Formula & Space group & System & experimental value & Theory & Remark & Result \\
\hline
ordered ZrSn0.5Si0.5O4 & I-4m2, no. 119 & -1% (001) biaxial strain & - & MS2 & - & calculated smallest direct gap 3.662 eV \\
wurtzite boron phosphide & - & -2% (0001) biaxial strain & unstrained BP (F-43m): volume 11.77 Å³/atom (diffraction) & PET-OMat-S+D3(BJ) (machine-learned potential) & - & volume 11.0 Å³/atom \\
Co2PI & P-6m2 & - & - & PBEsol & - & density of states within about 0.2 eV of the Fermi level 0.821 states/eV per atom; mean Fermi velocity 2.917 10⁵ m/s \\
Ge1 N4 Si2 & P2_1/m, no. 11 & -2% strain applied along the [010] axis & - & PET-OMAD-S+D3(BJ) (machine-learned potential) & - & volume 10.8 Å³/atom \\
Ir1 Ni1 Si2 & Pmc2_1, no. 26 & - & - & PBE & - & volume 13.4 Å³/atom \\
ordered InAl0.5Ga0.5Se3 & Cm, no. 8 & - & - & MACE-MPA-0+D3(BJ) (machine-learned potential) & - & shear modulus (Hill average) 19.23 GPa; Young's modulus (Hill average) 51.28 GPa; Poisson's ratio (Hill average) 0.333; longitudinal speed of sound in a polycrystal 3.745 km/s; transverse speed of sound in a polycrystal 1.874 km/s; elastic Debye temperature 216.2 K \\
C3 Ta2 V1 & Immm, no. 71 & +1.2% (100) biaxial strain & - & PET-MAD-S 1.6 (machine-learned potential) & - & energy relative to the unstrained cell 4.687 meV/atom; mean in-plane stress, positive in tension 5.884 GPa \\
ordered GeS0.5Se0.5 & P2_1/m, no. 11 & +1.2% (001) biaxial strain & - & PW91 & - & mean electron mass 0.26 m_e \\
ordered InP0.6As0.4 & R3m, no. 160 & - & - & PBEsol & - & volume 26.5 Å³/atom \\
delafossite copper indium oxide & R-3m, no. 166 & - & highest zone-centre phonon 678 cm⁻¹ (3-layer polytype, powder, Raman) & optB88-vdW & without LO-TO splitting & top optical phonon 622 cm-1 \\
zinc-blende gallium nitride & - & - & static permittivity 9.4 (zincblende, 300 K) & LDA & - & static permittivity 10.1 \\
Cu1 Mg3 O4 & Pm-3m, no. 221 & +0.5% (001) biaxial strain & - & PET-OMat-S (machine-learned potential) & - & volume 9.6 Å³/atom \\